AlGaMgSe2Te2 (space group C2) by DFT (PBEsol) → lowest optical phonon at the zone centre (negative if imaginary) 57.15 cm⁻¹, mean electronic relative permittivity 7.410, long-wavelength refractive index (mean over directions) 2.722
Zn3HgCdS5 (space group R3m) by PET-OMAD-S (machine-learned potential) → volume 21 Å³ per atom
PbTi10Si (space group C2/m) by DFT (PBEsol) (remark: doubtful: it relaxed to a cell whose proportions differ from the given one's by over 8%) → bulk modulus 121 GPa
SbGa2NAs2 (space group Imm2) by hybrid DFT (HSE06) → calculated band gap 0.0 eV
Ba2SnPbO6 (space group Fm-3m) by sX-LDA → mean electron effective mass 0.16 electron masses
wurtzite BeO (space group P63mc) by DFT (r2SCAN) → volume 7 Å³ per atom [observed: volume 6.90 Å³/atom (diffraction)]
Al7Ag (space group Fm-3m) by PET-OMat-S (machine-learned potential) → shear modulus (Hill average) 21.43 GPa, Young's modulus (Hill average) 58.66 GPa, elastic constant C11 101.2 GPa, elastic constant C12 61.11 GPa, elastic constant C44 22.40 GPa, Poisson's ratio (Hill average) 0.369
Al3In2CuSc3 (space group P-62m) by PET-OMAD-S (machine-learned potential) → volume 19 Å³ per atom
AlAgAu2 (space group R-3m) by DFT (PBEsol) → resistivity at 300 K 8 μΩ cm
CoLuSi (space group P4/nmm) by DFT (r2SCAN) → formation energy -0.7 eV per atom
MgAg2GeSe4 (space group I-4) by vdW-DF3-opt1 → volume 25 Å³ per atom
Sn2Pb3BeTe6 (space group C2/m) by PET-OMAD-S (machine-learned potential) → bulk modulus 35 GPa
scandium monoselenide (space group P63/mmc) by DFT (r2SCAN) → resistivity at 300 K 65 μΩ cm
Hf2W3Mn (space group R-3m) by hybrid DFT (HSE06) → elastic constant C33 361.0 GPa, elastic constant C44 97.65 GPa, Poisson's ratio (Hill average) 0.308, longitudinal speed of sound in a polycrystal 4.869 km/s, transverse speed of sound in a polycrystal 2.566 km/s, elastic Debye temperature 331.8 K
NbS2 (space group P63/mmc) by r2SCAN+D3(BJ) → lattice constant a 3.352 Å, lattice constant c 23.57 Å, density 4.549 g/cm³, mean distance to the nearest neighbour 2.472 Å [observed: NbS2 (phase not stated): density 4.4 g/cm³]
SnAg2Cl6 (space group R-3) by PET-MAD-S 1.6 (machine-learned potential) → elastic constant C44 4.73 GPa, Poisson's ratio (Hill average) 0.266